AgZn2BO4 (No. 121)
functional: HSE06, on the structure from r2SCANh
high-frequency dielectric constant (HSE06): 3.91

Ba3Hf2O7 (No. 139)
functional: HSE06, on the structure from r2SCANh
high-frequency dielectric constant (HSE06): 3.96

zinc-blende AlP (No. 216)
functional: HSE06, on the structure from r2SCAN
high-frequency dielectric constant (HSE06): 7.21
experimental value: electronic permittivity 7.54

BiNi2InO6 (No. 146)
functional: HSE06, on the structure from r2SCAN+U
high-frequency dielectric constant (HSE06): 5.22

Cd2Zn2TeSe3 (C2)
functional: HSE06, on the structure from r2SCAN
high-frequency dielectric constant (HSE06): 6.44

CuMnInSe3 (No. 8)
functional: HSE06, on the structure from r2SCAN+rVV10
high-frequency dielectric constant (HSE06): 6.99

natrotantite (Na2Ta4O11)
functional: HSE06, on the structure from r2SCANh
high-frequency dielectric constant (HSE06): 4.40

Ca4GeN4 (No. 2)
functional: HSE06, on the structure from r2SCAN
high-frequency dielectric constant (HSE06): 5.11